formula & symmetry & case & functional & remark & result & measured \\
\hline
PbSi$_3$Sn$_6$ & #160 & - & HSE & - & computed energy gap 0.00 eV & - \\
ordered Ga$_{0.6}$Al$_{0.4}$As & #160 & - & DD-r2SCANH & - & computed direct band gap 1.782 eV & Ga0.6Al0.4As (alloy, F-43m): band gap = 1.92 eV (film, 296 K, band-edge photoluminescence peak energy, composition by AES) \\
ordered In$_{0.5}$Al$_{0.5}$S & #15 & - & r²SCAN & - & electron effective mass 0.21 mₑ & - \\
Pb$_4$SnTe$_5$ & #71 & - & r2SCAN+SOC & doubtful: the gap is so narrow that the bands may be crossed or inverted & computed energy gap 0.02 eV & Pb0.8Sn0.2Te (alloy, Fm-3m): band gap = 0.21 eV (300 K, p-type, near-surface region, from extrapolation of capacitance curve, electrolyte capacitance-voltage) \\
CrB-type YSi & Cmcm & +1.5% biaxial strain in the (100) plane & GGA-PBEsol & - & softest optical mode frequency at q = 0 (negative if unstable) 149.4 cm⁻¹ & - \\
Cu$_{10}$InSn & #12 & - & r²SCAN & - & volumetric mass density 9.188 g/cm3; ⟨d$_{NN}$⟩ 2.546 angstrom; average bond length from Sn to its 12 closest atoms 2.686 angstrom; average bond length from In to its 12 closest atoms 2.690 angstrom & - \\
Cu$_2$Pd$_3$ & #166 & at a pressure of 8 GPa & EAM (force field) & - & softest optical mode frequency at q = 0 (negative if unstable) 54.05 cm⁻¹ & - \\
Zr4S2TeSe5 & P1 & - & TASK & - & m$_h$* (harmonic average over directions) 0.289 mₑ & - \\
RhV$_8$ & #139 & - & MS-PBEl & - & electronic DOS in a window of about ±0.2 eV centered on the Fermi energy 1.140 states/eV per atom & - \\
AlInSe$_3$ & #9 & - & DD-r2SCANH & - & computed energy gap 2.56 eV & - \\
HfLaNO$_2$ & #24 & - & GGA-PBEsol & - & static k value 44.4 & HfLaNO2 (Pnma): static permittivity = 30 \\
MAX-phase CGaNb$_2$ & - & +1.5% equibiaxial strain in (0001) & HISS & - & computed energy gap 0.00 eV & - \\